| formula | space group | case | method | result | experimental value |
|---|---|---|---|---|---|
| HfTiC2 | R-3m | N substituting for C, 1 in 14 | r2SCAN meta-GGA | unit-cell parameter a 3.176 angstrom; cell parameter along the c axis 15.49 angstrom; mean distance between the dopant and its 6 nearest neighbours 2.249 angstrom; per-atom volume change ΔV/V0 -0.474 % | - |
| Si3Ge2Sn | P3m1 | - | GGA-PBEsol | unit-cell parameter a 4.021 angstrom; cell parameter along the c axis 9.912 angstrom | - |
| Y3In2Al2GaN8 | Cm, monoclinic | yttrium-site zirconium (site 3 of 3), 1 in 6 | GGA-PBEsol | unit-cell parameter a 21.01 angstrom; cell length b 3.195 angstrom; cell parameter along the c axis 5.606 angstrom; mean distance between the dopant and its 6 nearest neighbours 2.243 angstrom; per-atom volume change ΔV/V0 -1.766 % | - |
| Cu2PbO2 | C2/c, monoclinic | - | GGA-PBE | unit-cell parameter a 8.269 angstrom; cell length b 8.462 angstrom; cell parameter along the c axis 6.102 angstrom; ∠(a, c) of the conventional cell 132.3 ° | a = 8.223, b = 8.289, c = 6.015 Å (diffraction, on the paper's own axes) |
| HfGeO4 | Cmmm, orthorhombic | - | GGA-PBE | unit-cell parameter a 6.591 angstrom; cell length b 6.719 angstrom; cell parameter along the c axis 3.078 angstrom; calculated density 7.678 g/cm³; average nearest-neighbor distance 1.961 angstrom; minimum atomic pair distance r_min 1.918 angstrom | - |
| ordered W0.5Mo0.5Se2 | - | selenium-site antimony (next to 2 Mo and 1 W) in a sheet, 1 in 24 | GGA-PBEsol | unit-cell parameter a 3.270 angstrom; cell length b 5.666 angstrom; height difference Δz between the highest and lowest atoms 3.693 angstrom; mean distance between the dopant and its 3 nearest neighbours 2.759 angstrom; relative change in area per atom 0.028 % | - |
| α-Si3N4 | P31c, trigonal | nitrogen-site selenium (site 1 of 4), 1 in 16 | GGA-PBE | unit-cell parameter a 8.036 angstrom; cell parameter along the c axis 5.714 angstrom; mean distance between the dopant and its 3 nearest neighbours 2.286 angstrom; per-atom volume change ΔV/V0 5.255 % | - |
| CdTeMoO6 | P-42_1m, tetragonal | cadmium-site aluminum, 1 in 4 | PBE+D3(BJ) | unit-cell parameter a 5.232 angstrom; cell parameter along the c axis 8.935 angstrom; mean distance between the dopant and its 4 nearest neighbours 1.840 angstrom; per-atom volume change ΔV/V0 -3.983 % | - |